Calculated properties

In the lab, unstrained HfO2 (P21/c) shows a volume of 11.53 Å³/atom (diffraction). When rutile hafnium oxide (uniaxial strain ε = +2% along [110]) is calculated with CHGNet 0.3.0 (machine-learned potential), the V/N is 12.9 Å^3/atom.